Simulation summary

When unstrained Nb2O6Sn (C2/c) is measured, the volume is 12.87 Å³/atom (diffraction). Within r2SCAN+D3(BJ), foordite (Nb<sub>2</sub>O<sub>6</sub>Sn) (-3.6% [100] uniaxial strain) is found to have a volume per atom of 12.6 Å³/atom. Within PET-OMat-S (machine-learned potential), orthorhombic AuGa<sub>3</sub>Mg<sub>2</sub> (space group #25) (remark: doubtful: it relaxed to a cell whose proportions differ from the given one's by over 8%) is found to have a formation energy of -0.25 eV per atom. rhombohedral B<sub>2</sub>CaO<sub>6</sub>Si (space group #148) (under biaxial strain of +2% in the (11-20) plane) was studied in RS-DDH, where its computed minimum direct band gap equals 9.484 eV. trigonal AgS<sub>2</sub>Sc (space group #164) was studied in HSE06 hybrid DFT (remark: doubtful: it includes the strain energy of another functional's geometry), where its formation energy equals -1.39 eV per atom.